Simulation summary

BaPtGe (P213); r²SCAN; cell volume per atom 26.1 Å³/atom [measured: volume 25.59 Å³/atom (diffraction)]
Mg4TeSe3 (R-3m); r²SCAN+rVV10; cell volume per atom 21.7 Å³/atom
orthorhombic Ti2HfN4 (Cmcm, No. 63); r²SCAN+rVV10; cell volume per atom 10.2 Å³/atom
Ag4ZrSe4 (I-42m); r²SCAN; cell volume per atom 26.1 Å³/atom
hexagonal SnAgTb (P63mc, No. 186); r²SCAN; cell volume per atom 23.8 Å³/atom
trigonal AlZnGdGe2 (P3m1, No. 156); GGA-PBEsol; cell volume per atom 20.2 Å³/atom
K2MnO4 (Pnma); r²SCAN+U; cell volume per atom 16.3 Å³/atom [measured: volume 16.65 Å³/atom (diffraction)]
monoclinic CaBa2Si4P6 (P21/m, No. 11), spin polarisation off; r²SCAN; cell volume per atom 23.2 Å³/atom
orthorhombic HgCu2Nd2 (Cmmm, No. 65); r²SCAN; cell volume per atom 22.6 Å³/atom
SrCu2O3 (Cmmm); r²SCAN; cell volume per atom 13.2 Å³/atom
Cd2SnGeP4 (I-4); r²SCAN+rVV10; cell volume per atom 23.7 Å³/atom
Sc4NiAu3 (P4/mmm); r²SCAN; cell volume per atom 18.4 Å³/atom
orthorhombic Hf3Ca4O10 (Cmce, No. 64); r²SCANh; cell volume per atom 14.8 Å³/atom
NaSi3BO8 (P-1); r²SCAN+rVV10; cell volume per atom 11.1 Å³/atom [measured: volume 11.30 Å³/atom (diffraction)]
CoGa3 (P42/mnm); r²SCAN; cell volume per atom 15.3 Å³/atom [measured: volume 15.64 Å³/atom (diffraction)]
tetragonal ZnSr2N2 (I4/mmm, No. 139); r²SCAN+rVV10; cell volume per atom 18.7 Å³/atom [measured: volume 19.24 Å³/atom (diffraction)]